{"compound": "LiBa₁₅GdNi₁₅O₃₂", "space_group": "No. 1", "method": "r2SCAN+U", "density ρ [g/cm³]": 6.04, "formation energy with respect to competing phases [meV atom⁻¹]": 55}
{"compound": "AgCuHgSnS₄", "space_group": "No. 82", "method": "DFT (r2SCAN)", "cell volume per atom [Å3/atom]": 23}
{"compound": "LaCuSi", "space_group": "I41md", "method": "DFT (r2SCAN)", "net magnetization [Bohr magnetons per atom]": 0.0}
{"compound": "Li₁₄Ba₈Sr₉H₄₈", "space_group": "No. 225", "method": "DFT (r2SCAN)", "cell volume per atom [Å3/atom]": 13}
{"compound": "monoclinic NiP₂", "space_group": "No. 15", "method": "r2SCAN+rVV10", "modulus of rigidity (G) [GPa]": 77, "Young's modulus [GPa]": 192}
{"compound": "ScAg₃Hg₄ (211) surface", "space_group": "No. 229", "method": "DFT (r2SCAN)", "work function [eV]": 4.1}
{"compound": "KBa₃Sr₄Ir₄Ta₄O₂₄", "space_group": "No. 215", "method": "DFT (r2SCAN)", "formation energy with respect to competing phases [meV atom⁻¹]": 26, "density of states at the Fermi energy [per eV per atom]": 0.34}
{"compound": "Sr₃LuScO₆", "space_group": "No. 63", "method": "DFT (r2SCAN)", "cell volume per atom [Å3/atom]": 16}
{"compound": "HfSnS₃", "space_group": "No. 62", "method": "r2SCAN+rVV10", "formation energy [eV/atom]": -1.2}
{"compound": "Ir2Si", "space_group": "Pnma", "system": "(111) surface", "method": "DFT (r2SCAN)", "work function [eV]": 5.1}
{"compound": "Cs₆RbSiAs₇S₁₅", "space_group": "No. 1", "method": "r2SCAN+rVV10", "density ρ [g/cm³]": 3.44, "formation energy with respect to competing phases [meV atom⁻¹]": 56, "atomization energy per atom [eV/atom]": 3.38}
{"compound": "AgPd₇O₁₂ (100) surface", "space_group": "No. 10", "method": "RPBE", "*OH adsorption energy ΔE from RPBE [eV]": 0.98, "*OOH adsorption energy ΔE from RPBE [eV]": 4.02, "ΔE_OH* − ΔE_OOH* calculated with RPBE [eV]": -3.03}
{"compound": "Zn₄S₃Cl₂ (001) surface", "space_group": "No. 119", "system": "against: ZnS", "method": "band alignment (HSE06, as a correction to r2SCAN+rVV10)", "CBO with respect to cubic ZnS (HSE06) [eV]": -0.45, "HSE06 valence band offset (hole barrier) from cubic ZnS [eV]": 0.90, "limiting injection barrier from cubic ZnS (HSE06) [eV]": -0.45}
{"compound": "SrPdIn₂", "space_group": "No. 63", "method": "DFT (r2SCAN)", "modulus of rigidity (G) [GPa]": 26, "Young's modulus [GPa]": 67}
{"compound": "CeZr₃C₂N₂", "space_group": "No. 166", "method": "DFT (r2SCAN)", "remark": "the magnetic order is undecided", "largest atomic magnetic moment [μ_B]": 0.44, "volume magnetization μ_0M [T]": 0.00, "abs(P(E_F)) [%]": 0.00, "energetic preference for ferromagnetism over the lowest-lying alternative ordering [meV per magnetic atom]": -3}
{"compound": "Ba2Sr2Zr3O8Se2", "space_group": "I4/mmm", "method": "DFT (r2SCAN)", "density ρ [g/cm³]": 5.72, "formation energy with respect to competing phases [meV atom⁻¹]": 62, "atomization energy per atom [eV/atom]": 6.36}
{"compound": "Ir2CuB", "space_group": "P63/mmc", "system": "(10-10) surface", "method": "DFT (r2SCAN)", "surface formation energy [J/m²]": 2.1}
{"compound": "Zn3WO6", "space_group": "I-42m", "method": "r2SCAN+rVV10", "cell volume per atom [Å3/atom]": 12}
{"compound": "Zn4Se3Cl2", "space_group": "P21", "system": "(001) surface", "method": "r2SCAN+rVV10", "VBM depth below vacuum (semi-local functional) [eV]": 6.55, "E_vac − E_CBM (semilocal DFT) [eV]": 4.55}
{"compound": "TlVO₃", "space_group": "No. 57", "method": "r2SCAN+U+rVV10", "net magnetization [Bohr magnetons per atom]": 0.0}
{"compound": "Cd4AuAl(BF4)4F12", "space_group": "P-1", "method": "r2SCAN+rVV10", "theoretical E_gap [eV]": 1.9}
{"compound": "Cd₂Ti₄N₃", "space_group": "No. 187", "method": "DFT (r2SCAN)", "theoretical E_gap [eV]": 0.0}
{"compound": "RbCuO", "space_group": "No. 139", "method": "DFT (r2SCAN)", "theoretical E_gap [eV]": 1.5}
{"compound": "ThTiN2", "space_group": "Pnma", "system": "(103) surface", "method": "DFT (r2SCAN)", "surface formation energy [J/m²]": 1.8}
{"compound": "Co5Pt7", "space_group": "Cm", "method": "DFT (r2SCAN)", "cell volume per atom [Å3/atom]": 14}
{"compound": "Cd3TeS2", "space_group": "Fdd2", "method": "r2SCAN+rVV10", "density ρ [g/cm³]": 5.25, "formation energy with respect to competing phases [meV atom⁻¹]": 23, "atomization energy per atom [eV/atom]": 2.78}
{"compound": "CaYSiO3N", "space_group": "Pnma", "method": "DFT (r2SCAN)", "formation energy [eV/atom]": -2.9}
{"compound": "Ba₃Ag₂O₄Br₂", "space_group": "No. 139", "method": "r2SCAN+rVV10", "modulus of rigidity (G) [GPa]": 36, "Young's modulus [GPa]": 91}
{"compound": "TlPt₂Se₃", "space_group": "No. 164", "method": "DFT (r2SCAN)", "density ρ [g/cm³]": 9.51, "formation energy with respect to competing phases [meV atom⁻¹]": -61, "atomization energy per atom [eV/atom]": 4.02}
{"compound": "Cd₃BeTe₄", "space_group": "No. 121", "method": "HSE06 with spin-orbit coupling", "theoretical E_gap [eV]": 1.8}
{"compound": "PdBi₂ (100) surface", "space_group": "No. 205", "method": "r2SCAN+rVV10", "surface formation energy [J/m²]": 0.6}
{"compound": "K₂Sn₂O₃", "space_group": "No. 199", "method": "r2SCAN+rVV10", "cell volume per atom [Å3/atom]": 20, "lab value": "K2Sn2O3 (R-3m): volume 21.28 Å³/atom (diffraction)"}